Computed values

At the PBEsol level, kesterite Cu2ZnGeS4 [I-4] shows an atomic volume of 18 A^3/atom.
At the rVV10 level, HfNI (hafnium nitride iodide) [P4/nmm, No. 129] shows a lowest optical phonon frequency at Γ (imaginary shown as negative) of -25.21 cm-1.
At the HSE06 level, Y3InN [Pm-3m] (+0.75% biaxial strain in the (001) plane) shows a mean density of states in a window of roughly ±0.2 eV centred on EF of 0.357 states/eV per atom, an E(ε) − E(0) of 1.586 meV per atom and a mean in-plane normal stress in the tension-positive convention of 1.505 GPa.
At the HSE06 level, BaPbF6 [R-3m] shows an atomic volume of 16 A^3/atom. In the lab, it shows a volume of 15.08 Å³/atom (diffraction).
According to PBEsol, WPt2Cu [P4/mmm, No. 123] has an enthalpy of formation of -0.3 eV/atom.
At the r²SCAN level, CaCuZn2 [R3m, No. 160] shows a density ρ of 4.951 g/cm^3, an average nearest-neighbour interatomic distance of 2.586 Å, a cell length a of 4.237 Å and a mean Cu-site bond distance (CN = 10) of 2.775 Å.
According to PBEsol+D3(BJ), 4H-silicon carbide (-2.4% biaxial strain in the (0001) plane) has a computed E_gap of 1.9 eV. Experimentally, unstrained SiC (4H, P63mc) has a band gap of 3.26 eV (300 K).
According to PBEsol, Cd5SSe3Te [R3m] (+2.4% uniaxial strain along [11-20]) has an E(ε) − E(0) of 2.141 meV per atom and a σ (uniaxial, tension positive) of 1.012 GPa.
At the r2SCAN+D3(BJ) level, SrV2O6 (strontium metavanadate) [C2/m, No. 12] shows an atomic volume of 13 A^3/atom. Experiment gives SrV2O6 (Pnma) a volume of 12.49 Å³/atom (diffraction).
At the PBEsol+D3(BJ) level, SrBrCl [F-43m, No. 216] (remark: doubtful: it includes the strain energy of another functional's geometry) shows an energy of mixing ΔE_mix (reference states: SrCl2 and SrBr2, both in space group Fm-3m) of 16.62 meV per atom.
At the r2SCAN-L level, Li5CuO4 [C2/m, No. 12] shows an atomic volume of 9 A^3/atom.
At the MS0 level, Sc3MgO [Pm-3m, No. 221] shows an atomic volume of 18 A^3/atom.
According to r2SCAN+rVV10, SrNiRuGe2 [I-4m2, No. 119] has a mean density of states in a window of roughly ±0.2 eV centred on EF of 0.327 states/eV per atom.
According to r2SCAN+D3(BJ)-ATM, AuSn2In [I4/mmm, No. 139] (remark: doubtful) has an average Fermi velocity of 11.70 10⁵ m/s.
At the r²SCAN level, TaNi2Al [P4/mmm, No. 123] shows an enthalpy of formation of -0.4 eV/atom.
According to r2SCAN+D3(BJ), ordered In0.5Ga0.5SeI [Cm, No. 8] (+1.5% biaxial strain in the (010) plane, other dimensions held) has an E(ε) − E(0) of 1.376 meV per atom and a mean in-plane normal stress in the tension-positive convention of 0.406 GPa.
At the LDA (VWN) level, Ca4AsTe2Cl [I4/mmm] (on the lattice of Ca4SbTe2Cl) shows a computed minimum vertical band gap of 1.514 eV.
At the r²SCAN level, CaHP [Pnma] (remark: doubtful) shows a static εr of 13.
At the r²SCAN level, ordered Cd0.75Zn0.25Se0.75Te0.25 [P3m1, No. 156] shows a mh* (harmonic average over directions) of 0.275 mₑ.
According to LDA, TaNbNi [Ima2, No. 46] (remark: doubtful: it includes the strain energy of another functional's geometry) has an energy of mixing ΔE_mix (reference states: Ta2Ni and Nb2Ni, both in space group I4/mcm) of 1.112 meV per atom.
According to PBEsol+D3(BJ), Li2BaSe2 [P-3m1, No. 164] (on the lattice of Li2SrSe2) has a computed minimum vertical band gap of 2.523 eV.
According to PBEsol, Ca2RuGa3 [R-3m, No. 166] has a mean density of states in a window of roughly ±0.2 eV centred on EF of 0.634 states/eV per atom, a G_VRH of 52.40 GPa, an E_Hill of 130.2 GPa, a c11 of 140.1 GPa, a c12 of 45.45 GPa and a c13 of 55.64 GPa.
According to PET-OMat-S (machine-learned potential), zinc-blende HgSe [F-43m] (-3% biaxial strain in the (111) plane) has an E(ε) − E(0) of 13.74 meV per atom and a mean in-plane normal stress in the tension-positive convention of -2.345 GPa.
At the r2SCAN+D3(BJ) level, Ca3SrTa2O9 [P63/m, No. 176] shows an enthalpy of formation of -3.3 eV/atom.